DFT results

Q: What does r2SCAN meta-GGA give for LaO₁₉Ta₇ [P6̄c2]?
A: The D_calc is 8.40 g/cm³, the energy relative to the most stable decomposition products is -14 meV atom⁻¹ and the cohesive energy is 7.42 eV atom⁻¹.

Q: What does r2SCAN meta-GGA give for AuHfPt₂Sb₄YZr [I2₁2₁2₁]?
A: The calculated band gap is 0.66 eV.

Q: What does rev-vdW-DF2 give for As₂CuTe₂ [R3̄m]?
A: The ΔEf is 0.02 eV atom⁻¹.

Task: estimate the r2SCAN+rVV10 result for GeO₃Ti [R3m].
Answer: ΔEf -2.44 eV atom⁻¹

Task: estimate the HSE06 hybrid DFT result for Hf2IrCuSn2 [I-42d].
Answer: calculated band gap 0.30 eV

Task: estimate the r2SCAN meta-GGA result for the (0001) facet of B₆Ta₂Zr [P6/mmm].
Answer: surface energy γ 2.97 J m-2

Task: estimate the r2SCAN meta-GGA result for MgZn3O4 [P3m1].
Answer: net magnetization 0.00 Bohr magnetons per atom

Q: What does r2SCANh give for Ge₄Mg₄Te₉Zn [R3m]?
A: The calculated band gap is 2.05 eV.

Q: What does r2SCAN meta-GGA give for Ga₂HfMnNi₄ [R3̄m]?
A: The bulk modulus is 169 GPa.

Task: estimate the r2SCAN meta-GGA result for Pm₃Zn₂ [P4/mmm].
Answer: D_calc 7.14 g/cm³, energy relative to the most stable decomposition products 11 meV atom⁻¹ and Fermi-level density of states 0.90 per eV per atom

Task: estimate the r2SCAN meta-GGA result for Li₃NO₃U [C2/m].
Answer: volume 11.2 Å3/atom

Q: What does HSE06 hybrid DFT give for Al₂Br₄Cl₂F₄H₁₄Mg₂O₁₄Zn₅ [P1̄]?
A: The calculated band gap is 3.19 eV.

Task: estimate the r2SCAN meta-GGA result for Cs₂P₂Si [Ibam].
Answer: calculated direct gap Eg^dir 1.96 eV

Task: estimate the r2SCAN meta-GGA result for the (11-21) surface of TaGe2 [P6222].
Answer: work function φ 4.37 eV

Q: What does HSE06 hybrid DFT give for CrLu₂O₁₂Th₃ [P4̄2m]?
A: The calculated band gap is 3.47 eV.

Task: estimate the r2SCAN+rVV10 result for InSb₁₀Te [P3m1].
Answer: ΔEf -0.06 eV atom⁻¹

Q: What does r2SCAN meta-GGA give for AsGaLiSeSi₃Zn [R3̄m]?
A: The shear modulus is 45 GPa and the modulus of elasticity in tension is 111 GPa.

Task: estimate the HSE06 hybrid DFT result for BeP₂ [Pna2₁].
Answer: ΔEf -0.39 eV atom⁻¹

Q: What does r2SCAN+rVV10 give for AlIn₅S₉ [P6₃cm]?
A: The volume is 21.9 Å3/atom.

Q: What does Ziman's formula (on r2SCAN's electron-phonon coupling, with PBEsol's spin-orbit correction) give for TiP-type AsHf [P6₃/mmc] (spin-orbit: if heavy)?
A: The phonon-limited TCR at 300 K (r2SCAN, including any SOC correction) is 0.354 % per K.

Task: estimate the r2SCAN+rVV10 result for the (1 1 1) facet of GeNb₅Sb₂ [I4/mcm].
Answer: surface energy γ 1.92 J m-2

Task: estimate the r2SCAN meta-GGA result for Ga [Fm3̄m].
Answer: net magnetization 0.00 Bohr magnetons per atom

Task: estimate the Boltzmann equation in r2SCAN+U result for CuKO₂ [Cmcm] (temperature: 300).
Answer: κl,avg (300 K, phonon BTE, r2SCAN+U) 6.26 W/(m·K), lowest directional κL at 300 K (r²SCAN+U) 2.10 W/(m·K), ratio of the largest to the smallest principal lattice thermal conductivity at 300 K in r2SCAN with a Hubbard U correction 6.3, average frequency-normalised phonon broadening at 300 K at the r2SCAN+U level 2.5 % and κC/(κP + κC) at T = 300 K (r2SCAN+U phonon BTE) 4.00 %

Q: What does r2SCAN meta-GGA give for AlCr₂Te₄ [Fd3̄m]?
A: The largest site-resolved magnetic moment is 3.48 μ_B, the magnetic polarization J is 0.42 T, the modulus of the electron spin polarization P(EF) is 91 % and the energetic preference for ferromagnetism over the lowest-lying alternative ordering is 64 meV per magnetic atom.

Task: estimate the r2SCAN+rVV10 result for Sb₅Se₈ [F4̄3m].
Answer: transport spin polarization (negative if minority spins dominate) 0.00 %, rms Fermi velocity 1.82 10⁵ m/s, min. plasma freq. over all directions 1.12 eV, resistivity–mean free path product 74.0 10⁻¹⁶ Ω m², product of bulk resistivity and mean free path along the most favourable axis 74.0 10⁻¹⁶ Ω m² and worst-axis ρλ product 74.0 10⁻¹⁶ Ω m²

Task: estimate the HSE06+D3 result for PtS₈Sn₃ [P4₃32].
Answer: volume 21.4 Å3/atom

Q: What does AMSET without the carriers' screening of phonons (r2SCAN's bands fitted to HSE06's, with spin-orbit coupling) give for Ga₂P₂Sr [P2/m] (temperature: 900, bands: hse06, carriers: holes, doping: 19)?
A: The Seebeck coefficient calculated with AMSET at 900 K and a hole concentration of 10¹⁹ cm⁻³ is 360 μV/K, the AMSET-calculated p-type power factor maximized over carrier concentration at 900 K is 8.5 μW/(cm K²), the maximum p-type power factor along the best axis at 900 K from AMSET is 14.6 μW/(cm K²), the ratio of the maximum p-type power factor along the best axis to the worst-axis power factor at the same carrier concentration (AMSET, 900 K) is 6.6 and the ZT_max (p-type, T = 900 K, κph assumed) is 0.56.

Q: What does r2SCAN+rVV10 give for HgS [C2/c]?
A: The calculated band gap is 1.61 eV.
As measured, HgS (phase not stated) has a band gap of 2.0 eV (pigment vermilion).

Q: What does r2SCAN meta-GGA give for the (010) surface of ZnSi2O5 [Cccm] (remark: may be polar)?
A: The surface energy γ is 2.81 J m-2.

Q: What does HSE06, on the structure from r2SCAN+rVV10, of the electrons alone, at long wavelengths give for 2H-MoTe2 [P63/mmc]?
A: The refractive index n (HSE06) is 3.855 and the Δn (HSE06) is 1.382.
As measured, it has a refractive index of 4.9 (2H, single crystal, in the basal plane, 77 K, long-wavelength limit, n-type) and a size of the birefringence of 1.54 (roughly, negative, for light of 1,550 nm, by spectroscopic ellipsometry, on exfoliated multilayer flakes).

Task: estimate the r2SCAN, of the electrons alone, at long wavelengths result for FO₂V [Cc].
Answer: linear birefringence 0.486 and refr. index 2.188

Task: estimate the r2SCAN meta-GGA result for F₃Nb₂O₃ [I2₁3].
Answer: ΔEf -3.14 eV atom⁻¹